DFT results

Cu2LiKSe2 (C2/m, monoclinic)
functional: r2SCAN
V/N: 19.8 Å^3/atom

PdTe2 (P-3m1)
functional: sX-LDA
V/N: 23.1 Å^3/atom
expt.: volume = 23.90 Å³/atom (113 K, diffraction)

Zr3Sb2 (R-3m, rhombohedral)
functional: r2SCAN
V/N: 25.1 Å^3/atom

Pd2RbK3H4 (Amm2, orthorhombic)
functional: PBEsol
V/N: 20.8 Å^3/atom

B3AlAsSb3 (P3m1, trigonal)
functional: PBEsol
V/N: 19.0 Å^3/atom

Cd5HgS2Te4 (P3m1, trigonal)
functional: PET-MAD-S 1.6 (machine-learned potential)
V/N: 31.8 Å^3/atom

AlGa2InSbP3 (Pm, monoclinic)
functional: r2SCAN
V/N: 23.6 Å^3/atom

FeY3Sb (Pm-3m, cubic)
functional: optB88-vdW
V/N: 26.2 Å^3/atom